DFT results

## ordered Y$_{5}$Ge$_{1.5}$Si$_{1.5}$ (P$\bar{6}$2m)
MACE-MPA-0 (machine-learned potential) results
volume: 24.9 Å³ per atom

## IrP$_{4}$ (Immm)
PBE+D3(BJ) results
density of states within about 0.2 eV of the Fermi level: 0.276 states/eV per atom

## InGa3O6 (Cm), at 6 GPa
LDA results
volume: 10.4 Å³ per atom

## Sc$_{3}$C$_{2}$Cl (P$\bar{3}$m1)
WC results
electron effective mass: 0.31 electron masses

## CoPtGeSi (P2$_{1}$)
PET-OMat-S (machine-learned potential) results
formation energy: -0.32 eV per atom

## ordered Ge$_{0.7}$Si$_{0.3}$ (R3m)
PBE results
remark: without LO-TO splitting
highest zone-center phonon: 454 cm⁻¹

## TiSSe (P63mc)
optB88-vdW results
volume: 21.1 Å³ per atom

## BaAl$_{2}$HfO$_{6}$ (R32), at the lattice parameters of BaAl$_{2}$TiO$_{6}$
PBEsol results
mean distance to the nearest neighbour: 1.988 Å
mean distance from the Hf site to its 3 nearest neighbours: 2.035 Å

## rhombohedral graphite (C) (R$\bar{3}$m), +1.5% equibiaxial strain in (0001)
GFN1-xTB (tight binding) results
energy relative to the unstrained cell: 17.26 meV/atom
mean in-plane stress, positive in tension: 20.81 GPa

## NaInF$_{4}$ (R$\bar{3}$m)
B3LYP results
calculated band gap: 6.63 eV

## Ge$_{2}$BiSbTe$_{5}$ (Cm), +3% equibiaxial strain in (010)
CHGNet 0.3.0 (machine-learned potential) results
volume: 33.3 Å³ per atom

## MoCr$_{6}$Co (P$\bar{6}$m2), at the lattice parameters of MoRe$_{6}$Co
PBEsol results
remark: doubtful
density of states within about 0.2 eV of the Fermi level: 1.906 states/eV per atom

## MnFePtNi5 (Imma)
PBE results
formation energy: -0.16 eV per atom

## TaNbP2 (Pmm2), -3% biaxial strain in the (001) plane
PET-OMAD-S (machine-learned potential) results
volume: 15.1 Å³ per atom

## SnSi$_{2}$O$_{6}$ (C2), pressure: 3 GPa
WC results
electron effective mass: 0.51 electron masses

## ZrS2, sheet, -1.5% biaxial strain in its plane
WC results
ionization energy: 6.92 eV

## Ga4TeSeS2, sheet, +1% biaxial strain in its plane
PET-MAD-S 1.6 (machine-learned potential) results
energy relative to the unstrained cell: 1.739 meV/atom
mean in-plane stress, positive in tension: 0.891 N/m

## α-SnO, under uniaxial strain of +1.6% in the [001] direction
LDA results
remark: without LO-TO splitting
highest zone-center phonon: 472 cm⁻¹

## 2H delafossite CuAlO$_{2}$
PBE results
volume: 10.3 Å³ per atom
measured: volume = 9.99 Å³/atom (diffraction)

## MoC (F-43m)
LDA results
density of states within about 0.2 eV of the Fermi level: 0.575 states/eV per atom
mean Fermi velocity: 3.933 10⁵ m/s

## Ag2GaAlS4 (Aem2)
SevenNet-l3i5+D3(BJ) (machine-learned potential) results
formation energy: -0.63 eV per atom

## V$_{3}$Te$_{2}$Se (P$\bar{6}$m2)
WC results
calculated band gap: 0.00 eV

## WNbCo$_{6}$ (P$\bar{6}$m2)
PBE results
magnetic moment: 0.22 μB per atom

## RuNiSi$_{2}$ (P4/mmm)
PBEsol results
remark: doubtful
mean Fermi velocity: 4.836 10⁵ m/s